Calculated properties

At the GW (G₀W₀@PBE) level, InAlN2 [P3m1] shows a calculated bandgap of 1.88 eV. When Al0.5In0.5N (alloy, wurtzite, P63mc) is measured, the optical gap is 2.56 eV (film, sputtered on sapphire, degenerate n-type 10^20-10^21 cm-3, Burstein-Moss shifted).
At the DFT (PBEsol) level, alpha-LiGaO2 [R-3m] shows a volume of 8.8 Å³/atom. Experiment gives LiGaO2 (Pna21) a volume of 10.75 Å³/atom (diffraction).
According to PET-OMAD-S (machine-learned potential), 3C-carborundum (under +5.4% shear between [001] and [110]) has a mean κ_lat (T = 300 K) of 453.4 W m-1 K-1 and an average lattice thermal conductivity of the isotopically pure crystal at 300 K of 528.3 W m-1 K-1. Measurements on unstrained SiC (β (cubic, 3C), F-43m) find a thermal conductivity of 5 W/(cm K).
According to MACE-MPA-0 (machine-learned potential), AlB2-type niobium diboride [P6/mmm, #191] (-1% strain applied along the [0001] axis) has a volume of 9.5 Å³/atom.
At the PET-OMAD-S (machine-learned potential) level, magnesium mercury zinc telluride (MgHgZnTe3) [P3m1, #156] shows a formation energy from the elements of -0.43 eV per atom.
According to DFT (PBEsol), thallium scandium selenide (TlScSe2) [I4/mcm, #140] has a volume of 27.0 Å³/atom.
At the AM05 level, CaNi2P2 [I4/mmm] shows a density of electronic states g(E) within roughly 0.2 eV on either side of the Fermi level of 0.423 states/eV per atom.
According to HSE06@PBE, gallium aluminum nitride (GaAlN2) [R-3m, #166] ((11-20) plane strained biaxially by +2%) has a calculated min. direct gap of 3.749 eV.
According to r2SCAN meta-GGA, Li3Sb (trilithium antimonide) [Fm-3m, #225] (ε_biax = +1.6% in the (001) plane, all other strains zero) has a hole conductivity effective mass (directional harmonic mean) of 0.298 m_e, a strain energy per atom of 1.921 meV per atom and a mean biaxial stress (tension positive) of 1.155 GPa.
At the DFT (PBEsol) level, TlInS2-II [R-3m] shows an isotropic shear modulus μ (Hill approximation) of 25.28 GPa, an E_VRH of 65.79 GPa, an elastic modulus C11 of 91.54 GPa, an elastic modulus C12 of 38.48 GPa and an elastic modulus C13 of 38.50 GPa.
At the DFT-LDA level, molybdenum zirconium nitride (MoZr3N4) [P-6m2, #187] shows a volume of 11.1 Å³/atom.
At the DFT (PBEsol) level, PbSe (lead(II) selenide) [Fm-3m, #225] (at the lattice parameters of SnSe) shows a calculated bandgap of 0.00 eV. Experiment gives unstrained PbSe (Fm-3m) a band gap of 0.27 eV (powder, diffuse reflectance).
At the r²SCAN+D4 level, α-calcium metal shows a density of electronic states g(E) within roughly 0.4 eV on either side of the Fermi level of 1.049 states/eV per atom.
At the DFT (PBEsol) level, half-Heusler titanium nickel stannide (7.5 GPa) shows a hole conductivity effective mass (directional harmonic mean) of 0.903 m_e.
At the AM05 level, rock salt niobium(IV) carbide ((111) plane strained biaxially by +1.6%) shows a density of electronic states g(E) within roughly 0.2 eV on either side of the Fermi level of 0.371 states/eV per atom, a mean Fermi velocity ⟨v_F⟩ of 7.874 10⁵ m/s, a Drude plasma energy ħω_p averaged over directions of 7.395 eV, an ω_p (basal plane) of 7.323 eV, an unscreened plasma frequency along c of 7.537 eV and a directionally averaged resistivity–mean free path product of 7.197 10⁻¹⁶ Ω m².
At the revPBE level, Ba2TeS [P4/mmm, #123] shows a mixing energy relative to BaS and BaTe in the Fm-3m structure of 84.74 meV per atom.